DFT results

According to GGA-PBEsol, Mg6Zn3Cd in Cm (remark: doubtful: it relaxed to a cell whose proportions differ from the given one's by over 8%) has a density of states within about 0.4 eV of the Fermi level of 0.326 states/eV per atom, a highest zone-centre vibration of the computed cell of 296.9 cm⁻¹ and an energy of mixing from Mg3Zn2 and Mg3Cd2 in the Immm structure of 5.978 meV/atom.

According to optB88-vdW, rhombohedral Ta2TiWC3 in R3m, #160 (remark: doubtful: it includes the strain energy of another functional's geometry) has a formation energy of -0.57 eV per atom.

In experiments on unstrained YVO4 (tetragonal, I41/amd), the refractive index is 2.1 (single crystal, average index) and the size of the birefringence is 0.23 (single crystal, at 589 nm). At the r²SCAN level, YVO4 in I41/amd (-3% biaxial strain in the (001) plane) shows a mean electronic relative permittivity of 4.060, a long-wavelength refractive index (mean over directions) of 2.015 and a birefringence (extraordinary less ordinary index) of 0.178.

According to MACE-MPA-0 (machine-learned potential), hexagonal HfCuNiAl in P6_3mc, #186 has an elastic constant C44 of 64.58 GPa, a Poisson's ratio (Hill average) of 0.290, a longitudinal speed of sound in a polycrystal of 5.089 km/s, a transverse speed of sound in a polycrystal of 2.765 km/s and an elastic Debye temperature of 373.2 K.

According to GGA-PBEsol, monoclinic ZnHfS2O in Cc, #9 has a mean electronic relative permittivity of 8.219 and a long-wavelength refractive index (mean over directions) of 2.867.

At the HSE level, L12 TaIr3 in Pm-3m, #221 (remark: without LO-TO splitting) shows a highest zone-center phonon of 188 cm⁻¹.

According to HSE, rhombohedral Ba2AuSi in R3m, #160 has an elastic constant C13 of 3.16 GPa, an elastic constant C33 of 24.69 GPa, an elastic constant C44 of 1.23 GPa and a Poisson's ratio (Hill average) of 0.299.

According to r²SCAN, monoclinic Ba4PI2Br3 in Cm, #8 has an electron effective mass of 0.56 electron masses.

At the CHGNet 0.3.0 (machine-learned potential) level, trigonal GaIn3As4 in P-3m1, #164 shows a volume of 23.3 Å³ per atom.

According to SevenNet-0 (machine-learned potential), cubic LaYRu4 in F-43m, #216 has a formation energy of -0.22 eV per atom.

At the GGA-PBEsol level, monoclinic ScBiS2 in C2/c, #15 shows a lowest optical phonon at the zone centre (negative if imaginary) of 33.09 cm⁻¹.

At the GGA-PBEsol level, Ba2Ca3Bi2O2 in P-4m2 shows a formation energy of -1.73 eV per atom.

According to AM05, orthorhombic Hf6Nb2VIn3 in Cmmm, #65 has a density of states within about 0.4 eV of the Fermi level of 0.990 states/eV per atom and a spin polarisation near the Fermi level of -9.27 %.

According to HSE, cubic Ca3AlO in Pm-3m, #221 (remark: doubtful: it includes the strain energy of another functional's geometry) has a formation energy of -1.30 eV per atom.

According to HSE, hexagonal SrIn5 in P6/mmm, #191 has a volume of 28.0 Å³ per atom.

At the SevenNet-l3i5 (machine-learned potential) level, tetragonal Ta5Cr in P4/mmm, #123 shows an elastic constant C44 of 18.12 GPa, a Poisson's ratio (Hill average) of 0.438, a longitudinal speed of sound in a polycrystal of 3.951 km/s, a transverse speed of sound in a polycrystal of 1.309 km/s and an elastic Debye temperature of 171.7 K.

At the GGA-PBEsol level, tetragonal Cs3Au2Br in P4/mmm, #123 shows a formation energy of -0.74 eV per atom.

According to HSE, CsRbV2N4 in F-43m (+2% uniaxial strain along [110], other dimensions held) (remark: without LO-TO splitting) has a highest zone-center phonon of 1063 cm⁻¹.

At the HSE level, trigonal Mg2Pd3Ga in P-3m1, #164 (lattice parameters set to Mg2Pd3Sn values) shows a density of states within about 0.2 eV of the Fermi level of 0.322 states/eV per atom.

Experiment gives BaZrO3 (Pm-3m) a static permittivity of 40 (perovskite, ceramic). According to GGA-PBEsol, cubic barium zirconium oxide in Pm-3m, #221 (remark: doubtful: two programs disagree under PBEsol) has a static dielectric constant of 74.3.

At the HSE level, orthorhombic FrNiH in Cmcm, #63 (lattice parameters set to FrPdH values) shows a lowest optical phonon at the zone centre (negative if imaginary) of 19.45 cm⁻¹.

At the GGA-PBEsol level, CuZr2 in C2/m (at 7.5 GPa) shows a density of states within about 0.2 eV of the Fermi level of 0.952 states/eV per atom.

According to HSE, rhombohedral LaLiSTe in R-3m, #166 has a lattice constant a of 4.702 Å, a lattice constant c of 34.62 Å, a density of 4.592 g/cm³, a mean distance to the nearest neighbour of 2.815 Å, a shortest distance from Te to its first shell of neighbours of 2.810 Å and a longest distance from Te to its first shell of neighbours of 2.843 Å.

At the HSE level, tetragonal beryllium selenate (BeSeO4) in I-4, #82 shows a volume of 13.3 Å³ per atom.

At the DFT-LDA level, monoclinic CdSbBr in P2_1/m, #11 (remark: doubtful: this method may have relaxed the cell to another structure than the given one) shows a hole mass (harmonic mean over directions) of 0.508 m_e.

At the HSE06+D3(BJ) level, TeSe2 in Cmmm shows a density of states within about 0.2 eV of the Fermi level of 0.455 states/eV per atom and a mean Fermi velocity of 4.608 10⁵ m/s.

At the r²SCAN level, monoclinic KLiMg3O4 in Cm, #8 shows a volume of 12.3 Å³ per atom.

At the SCAN level, tetragonal Cd2GeSe4 in I-4, #82 shows a hole mass (harmonic mean over directions) of 0.343 m_e.

According to DFT-LDA, monoclinic AlGa3Se6 in Cm, #8 (remark: doubtful) has an electron effective mass of 0.37 electron masses.

When CaMg2Sb2 (P-3m1) at ambient pressure is measured, the volume is 28.51 Å³/atom (diffraction). At the PET-OMAD-S (machine-learned potential) level, trigonal CaMg2Sb2 in P-3m1, #164 (pressurized to 4 GPa) shows a volume of 25.5 Å³ per atom.

At the TM level, orthorhombic Pb2Ga2O5 in Ima2, #46 shows an electron effective mass of 0.30 electron masses.

According to HISS, MgHgZn2S4 in P-4m2 has an elastic Debye temperature of 290.1 K.